First-principles data

Pb3Sn2Se4Te [R3m] by PET-MAD-S 1.6 (machine-learned potential) -> formation energy per atom -0.54 eV atom⁻¹
Al2Ca2Se5 [P-3m1] by SCAN (remark: doubtful: it includes the strain energy of another functional's geometry) -> formation energy per atom -1.50 eV atom⁻¹
EuGe2-type barium disilicide, (0001) in-plane biaxial strain of -1.5% by HSE06 -> computed VBM–CBM gap 0.00 eV; vs lab value: unstrained BaSi2 (phase not stated): band gap 1.3 eV (indirect, approximate)
Ga2Al2N3As [Cmm2] by AM05 -> computed VBM–CBM gap 0.00 eV
beta-InSe [P63/mmc], +0.5% uniaxial strain along [11-20] by r2SCAN+D3(BJ) -> strain energy Es 0.138 meV atom⁻¹, uniaxial stress (+ tensile, − compressive) 0.297 GPa
BaBr2F2Pb [P4mm] by PBEsol -> shear modulus (VRH average) 16.38 GPa, VRH Young's modulus 44.13 GPa, elastic stiffness constant C11 74.78 GPa, elastic stiffness constant C12 33.99 GPa, elastic stiffness constant C13 39.59 GPa
cobalt monosilicide [C2/m] by PBEsol -> formation energy per atom -0.64 eV atom⁻¹; vs lab value: CoSi (P213): formation enthalpy -100 kJ/mol (298 K)
CoO2Pt [R-3m], (10-10) in-plane biaxial strain of +3%, no out-of-plane cell relaxation by HSE06 -> computed VBM–CBM gap 0.00 eV; vs lab value: unstrained CoO2Pt (delafossite 3R, R-3m): band gap 0 eV (metallic, no gap)